Calculated properties

CsPbI<sub>3</sub> (caesium lead iodide) [Amm2, No. 38] by PBEsol => formation energy -1.19 eV per atom; vs observed: CsPbI3 (Pnma): formation enthalpy = -538.9 kJ/mol (solution calorimetry in DMSO)